## rhombohedral RuRh [#166], -2.25% (11-20) biaxial strain
revTPSS results
⟨vF⟩: 6.250 10⁵ m/s
E(ε) − E(0): 32.39 meV atom⁻¹
mean in-plane stress (negative in compression): -17.22 GPa

## MgZnO2 [R-3m], +0.5% uniaxial strain along [11-20]
rigid-ion Morse (force field) results
lowest optical phonon frequency at Γ (imaginary shown as negative): 121.3 cm-1

## cubic ZrSiO₄ [#216]
PBE+U results
remark: doubtful
hole eff. mass (directional harmonic avg.): 2.117 mₑ

## tetragonal CrMoC₂ [#123]
r2SCAN results
mean atomic volume: 9.8 Å³/atom

## tetragonal Au₂CuAl [#119]
PBEsol results
E_form: -0.29 eV per atom

## orthorhombic CaZrPb₂Si₂ [#44]
PBEsol results
DOS near EF (about ±0.2 eV): 0.591 states/eV per atom

## TaMoSe2Te2 [P-6m2], +3.6% biaxial strain in the (0001) plane
rev-vdW-DF2 results
unit cell dimension a: 3.587 angstrom
c: 13.30 angstrom
theoretical density: 7.732 g/cm^3
mean NN distance: 2.700 angstrom
shortest Ta nearest-neighbour distance: 2.790 angstrom
maximum first-shell bond length around tantalum: 2.790 angstrom

## Ba2SnTe4 [I4/mmm], on the lattice of Ba2TiTe4
PBEsol results
mean NN distance: 2.906 angstrom
average Sn-site bond length (6 nearest neighbors): 2.747 angstrom

## tetragonal H [#139], uniaxially strained by +2.4% along [001], zero transverse strain
HSE06 results
calculated E_gap: 10.44 eV
experiment: unstrained H2 (P63/mmc): band gap = 14.5 eV (vacuum-ultraviolet absorption)

## rhombohedral ordered AlAs₀.₂Sb₀.₈ [#160], -2% (0001) biaxial strain
PBEsol results
mean atomic volume: 27.2 Å³/atom

## cubic PbZrO3 [Pm-3m]
optB88-vdW results
compression modulus: 163 GPa
experiment: PbZrO3 (Pbam): bulk modulus = 102 GPa

## monoclinic Cu₂GaAlO₄ [#10], P = 10 GPa
HSE06 results
calculated E_gap: 3.06 eV
experiment: CuAl0.5Ga0.5O2 (alloy, R-3m) at ambient pressure: band gap = 2.84 eV (optical absorption)